Computed values

Au₁₇Ag₉Ca in Imm2 was studied in r²SCAN, where its net magnetic moment equals 0.00 μB per atom.

Within r²SCAN, LiSc₁₂N₆H₁₁F₃₀ in P1 is found to have a shear modulus of 31 GPa and a Young's modulus of 69 GPa.

Within r²SCAN+rVV10, Al₂BaTe₄ in P2/m is found to have a net magnetic moment of 0.00 μB per atom.

Within r²SCAN, Zr₁₅YLiO₃₀ in P1 is found to have a net magnetic moment of 0.00 μB per atom.

Within r²SCAN+rVV10, ZrTl₄Te₄ in R-3 is found to have a volume of 32.7 Å³ per atom.

Within r²SCAN+rVV10, Ga₂HgSe₂S₂ in P-4m2 is found to have a volume of 24.5 Å³ per atom.

Sn₂Ba₃As₄ in P2₁/c was studied in r²SCAN+rVV10, where its volume equals 32.8 Å³ per atom. Experimentally, Sn2Ba3As4 (P21/c) has a volume of 32.65 Å³/atom (diffraction).

Ta₃Ca₂N₆ in P6₃/mcm was studied in r²SCAN, where its formation energy equals -1.03 eV per atom.

Within r²SCAN+U+rVV10, the (100) surface of Sr₃CuO₆ in P2₁/c is found to have an ionization potential of 4.55 eV.

Bi₄Pb₃Pd₃ in Cmcm was studied in r²SCAN, where its formation energy equals -0.18 eV per atom.

BaRa₂K₂O₄ in R-3m was studied in HSEsol, where its formation energy equals -1.97 eV per atom.

Within HSE06, Sr16AcBi7Sc7PaO48 in P-1 is found to have a net magnetic moment of 0.00 μB per atom.